According to DFT-PBE, hexagonal Mg2Tb in P6/mmm (remark: 4f moments left out) has a magnetic moment of 0.00 μ_B/atom.

According to r2SCAN+rVV10, monoclinic ZrSrGeO5 in C2/c has a density ρ of 4.93 g/cm3, a decomposition energy ΔEd (compound minus competing phases) of -2 meV atom⁻¹ and a cohesive energy Ec of 6.31 eV/atom.

According to DFT-r2SCAN, rhombohedral RhNiFe7 in R3 has a volume of 12.0 Å³ per atom.

According to DFT-r2SCAN, orthorhombic CoCl2·2H2O in Immm has a magnetic moment of 0.00 μ_B/atom. When CoH4(ClO)2 (C2/m) is measured, the saturation moment per atom is 0.3333 μB (in a saturating field, 4 K, magnetization).

At the DFT-r2SCAN level, monoclinic GaFeO3 in Pc shows a volume of 10.4 Å³ per atom.

At the DFT-r2SCAN level, monoclinic Pt3Li2O7 in C2/m shows a formation energy per atom of -1.00 eV/atom.

At the r2SCAN+rVV10 level, orthorhombic PtTl2S2 in Pnma shows a volume of 23.9 Å³ per atom.

At the r2SCANh level, Si3P2S6 in I-43m shows a computed energy band gap of 3.83 eV.

According to r2SCAN+U, triclinic V2B4O11 in P1 has a magnetic moment of 0.00 μ_B/atom.

According to DFT-PBE, tetragonal Al2PuTh2 in P4/mbm has a magnetic moment of 0.00 μ_B/atom.

According to DFT-HSE06, trigonal CuLi3S2 in P3m1 has a computed Eg (direct) of 2.46 eV.

According to DFT-PBEsol, orthorhombic Hf3GeN in Cmcm has a formation energy per atom of -1.22 eV/atom.

At the DFT-HSE06 level, trigonal Cd2TeI2 in P3m1 shows a computed energy band gap of 1.30 eV.

According to PBEsol+U+V (U and V by linear response), Mn2FeO6 in P1 (element: Fe) has a band gap calculated with PBEsol+U+V of 0.49 eV.

According to DFT-PBE, orthorhombic Ta5USi3 in C222 has a volume of 16.9 Å³ per atom.

At the a Pourbaix diagram (r2SCAN+D4, with tabulated energies of ions and oxides) level, rhombohedral BiSbTe3 in R3m shows a maximum percentage of non-O, non-H atoms lost to dissolution or gas evolution at pH 1 from −0.7 to 0.7 V of 80 %, a Pilling–Bedworth ratio for the O-containing solids formed at the material's least stable point from −0.7 to 0.7 V at pH 1 of 0.5 and a largest thermodynamic driving force for aqueous decomposition at pH 1 over the −0.7 to 0.7 V potential window of 1.19 eV/atom.

At the DFT-r2SCAN level, tetragonal Ni2CoV in I4/mmm shows a density ρ of 8.59 g/cm3, a decomposition energy ΔEd (compound minus competing phases) of 32 meV atom⁻¹ and a cohesive energy Ec of 4.82 eV/atom.

At the DD-r2SCANH with spin-orbit coupling level, monoclinic ZnK2I4 in P2_1 shows a computed energy band gap of 5.48 eV.

At the DFT-HSE06 level, hexagonal CuSCN in P6_3mc shows a computed energy band gap of 3.20 eV. In the lab, CuSCN (P63mc) shows a band gap of 3.6 eV.

According to r2SCAN+U+rVV10, tetragonal WCrRa2O6 in I4/mmm has a magnetic moment of 0.00 μ_B/atom.

At the r2SCAN+U level, monoclinic KMn2O4B in C2 shows a computed energy band gap of 2.49 eV.

According to DFT-r2SCAN, rhombohedral FeO2H in R3m has a density ρ of 4.06 g/cm3, a decomposition energy ΔEd (compound minus competing phases) of 69 meV atom⁻¹ and a cohesive energy Ec of 4.55 eV/atom. Experimentally, FeO2H (phase not stated) has a density of 4.37 g/cm³.

At the DFT-HSE06 level, orthorhombic ThMnF6 in Pmn2_1 shows an electronic band gap at the HSE06 level of 6.98 eV.

According to DFT-r2SCAN, orthorhombic WNbKO6 in Ima2 has a density ρ of 4.86 g/cm3, a decomposition energy ΔEd (compound minus competing phases) of 11 meV atom⁻¹ and a cohesive energy Ec of 6.18 eV/atom.

At the DFT-PBE level, tetragonal GaCsCl4 in P-42_1c shows a magnetic moment of 0.00 μ_B/atom.

At the r2SCAN+U level, Y2Mn2O5 in C2/m shows a magnetic moment of 0.00 μ_B/atom.

According to r2SCAN+rVV10, UAsS in P4/nmm has a formation energy per atom of -1.47 eV/atom.

At the r2SCAN+rVV10 level, rhombohedral EuTlCl3 in R-3c shows a density ρ of 4.88 g/cm3, a decomposition energy ΔEd (compound minus competing phases) of 71 meV atom⁻¹ and a cohesive energy Ec of 3.85 eV/atom.

At the DFT-r2SCAN level, orthorhombic Ti2Mn3Sr2O10 in Imm2 shows a computed energy band gap of 0.00 eV.

At the DFT-PBE level, HfTi2Ni9 in R3m shows a magnetic moment of 0.00 μ_B/atom.

According to r2SCAN+U+rVV10, monoclinic MoMnBr5 in C2/m has a magnetic moment of 0.00 μ_B/atom.

At the DD-r2SCANH with spin-orbit coupling level, rhombohedral Zn3SeO6 in R3 shows a lowest direct band-to-band transition energy minus band gap in DD-r2SCANH of 0.07 eV.